Computed values

crystal & space group & system & functional & remark & result & measured \\
\hline
AgNiCu2 & P4mm & - & DFT-PBEsol & - & ρλ figure of merit for c-axis transport 9.511 10⁻¹⁶ Ω m² & - \\
RuNiCo2 & P4/mmm & at 6 GPa & rSCAN & - & magnetic moment 1.54 μ_B/atom & - \\
Ti8C5 & R-3m & -1.5% biaxial strain in the (0001) plane & DFT-r2SCAN & - & density of states within about 0.4 eV of the Fermi energy 0.464 states/eV per atom; elastic strain energy 8.239 meV per atom; ⟨σ∥⟩ (tension positive) -7.020 GPa & - \\
LiMgF3 & Pm-3m & - & DFT-PBEsol & - & density ρ 2.520 g/cm^3; mean nearest-neighbour (NN) spacing 2.098 Å; a-axis lattice constant 3.874 Å; mean Li-site bond distance (CN = 12) 2.740 Å & - \\
SrCaGa2H2F8 & I4/mmm & -1% biaxial strain in the (100) plane & DFT-PBEsol & - & volume 13.1 Å³/atom & - \\
Al₆HfO₁₂Sr & No. 5 & (001) biaxial strain, ε = -0.75% & SevenNet-l3i5+D3(BJ) (machine-learned potential) & - & elastic strain energy 0.565 meV per atom; ⟨σ∥⟩ (tension positive) -1.040 GPa & - \\
rutile (titania) & - & (001) biaxial strain, ε = +0.75% & GFN1-xTB (tight binding) & - & calculated band-gap energy 1.51 eV & unstrained TiO2 (rutile, P42/mnm): band gap 3.0 eV (bulk) \\
Ti3VO8 & Cm & -3% biaxial strain in the (001) plane & DFT-PBEsol & - & magnetic moment 0.08 μ_B/atom & - \\
La6PbSn & P4/mmm & - & DFT-r2SCAN & - & volume 32.5 Å³/atom & - \\
BaCaTi2O6 & Fm-3m & - & DFT-PBEsol & - & GH 114.9 GPa; E_VRH 285.6 GPa; elastic stiffness coefficient c11 339.3 GPa; elastic stiffness coefficient c12 107.8 GPa; elastic stiffness coefficient c44 114.4 GPa & - \\
beta-Si3N4 & P63/m & started as P63/m & SevenNet-0 (machine-learned potential) & - & E_form -1.15 eV per atom & formation enthalpy -828 kJ/mol (powder, 298.15 K, fluorine combustion calorimetry) \\
Zn3Si2GeN6 & P31m & -0.8% uniaxial strain along [11-20] & PET-OMat-S (machine-learned potential) & - & volume 11.1 Å³/atom & - \\
L12 Pt3Ga & Pm-3m & - & DFT-PBEsol & - & bulk modulus K 250 GPa & - \\
MoS₄Sn & No. 8 & (100) biaxial strain, ε = -4.5% & PBE+D3(BJ) & - & d_max from S to its first coordination shell 2.595 Å; perpendicular strain ε⊥ along the (100) normal 4.877 % & - \\
LaYAl2O6 & I-42m & +1.2% uniaxial strain along [110] & AM05 & - & calculated band-gap energy 3.66 eV & - \\
AlB₇N₈ & No. 35 & - & PBE+D3(BJ) & - & d_max from Al to its first coordination shell 1.703 Å & - \\
lanthanum arsenate (LaAsO₄) & No. 141 & at 4 GPa & HSE06+D3(BJ)-ATM & - & calculated minimum vertical band gap 6.251 eV & - \\
Al₃IrW & No. 107 & - & PET-OMat-S (machine-learned potential) & - & min. optical phonon freq. at Γ (imag. as negative) 105.1 cm-1 & - \\
NiPdPt₂Si₄ & No. 6 & +2.4% biaxial strain in (100), no Poisson relaxation & DFT-PBE & - & mean nearest-neighbour (NN) spacing 2.422 Å; shortest Si nearest-neighbour distance 2.385 Å; d_max from Si to its first coordination shell 2.940 Å & - \\
GaIn₂N₅Sc₂ & No. 160 & - & revPBE & - & CBM effective mass 0.38 m_e & - \\
MgO₄Sn₃ & - & two-dimensional (2D) nanosheet & DFT-PBEsol & doubtful & a-axis lattice constant 3.900 Å; cell parameter along the b axis 7.479 Å; shortest Sn nearest-neighbour distance 2.186 Å & - \\
zinc-blende tin carbide & - & - & DFT-PBEsol & - & calculated band-gap energy 0.74 eV & - \\
InGaN2 & Cm & +1.5% uniaxial strain along [100] & PET-OMat-S (machine-learned potential) & - & volume 13.9 Å³/atom & - \\
AgScBr4 & R-3m & - & DFT (LDA) & - & density of states within about 0.2 eV of the Fermi energy 0.959 states/eV per atom & - \\